Computed values

When hexagonal Sc4B2SbTe [P-6m2, no. 187] is calculated with SevenNet-0 (machine-learned potential), the E_form is -0.7 eV/atom.
When monoclinic ordered PbHf0.5Ti0.5O3 [Cm, no. 8] is calculated with GGA-PBEsol, the E_form is -2.5 eV/atom.
We ran r²SCAN on SrCaSe4 [P2/c] and found that its E_form is -1.5 eV/atom.
When monoclinic ordered Rb0.5Cs0.5ZnAs0.5P0.5 [C2/m, no. 12] is calculated with DFT-LDA (remark: doubtful: it includes the strain energy of another functional's geometry), the E_form is -0.4 eV/atom.
We ran GGA-PBEsol on cubic InPd3 [Pm-3m, no. 221] and found that its E_form is -0.4 eV/atom. As measured, InPd3 (I4/mmm) has a formation enthalpy of -212.6 kJ/mol (powder, 320 K, liquid-tin solution calorimetry).
When tetragonal Lu3CuSb2Te2 [P-4m2, no. 115] is calculated with GGA-PBEsol, the E_form is -0.5 eV/atom.
We ran MACE-MPA-0+D3(BJ) (machine-learned potential) on rhombohedral NbTaAgLiO6 [R3, no. 146] and found that its E_form is -2.4 eV/atom.
When CdMg4STe4 [Imm2] is calculated with DFT-LDA (remark: doubtful: it includes the strain energy of another functional's geometry), the E_form is -0.8 eV/atom.